formula  symmetry  system  theory  calculated band gap [eV]  lab value
CaS2Sr  P4/mmm, No. 123  -  HSE06@PBE  3.49  -
zinc-blende CdSe  F-43m  -  GW (G₀W₀@PBEsol)  1.21  band gap = 1.7 eV (sphalerite, 300 K, direct)
δ′-Ti2N  I41/amd  -  WC  0.00  -
AlAs2In2Sb  I-4m2, No. 119  -  revTPSS  0.19  -
Al3P2Sb  I-4m2, No. 119  keeping the Ga3P2Sb lattice  PBEsol  0.86  -
CaCd2P2  P-3m1  -  TASK  1.98  band gap = 1.58 eV (powder, photoluminescence)
Al2BAs3  I-4m2  on the lattice of Al2BP3  HSE06@PBE  1.21  -
yttrium oxysulfide  P-3m1, No. 164  keeping the La2O2S lattice  HSE06@PBE  3.67  unstrained Y2O2S (P-3m1): band gap = 4.8 eV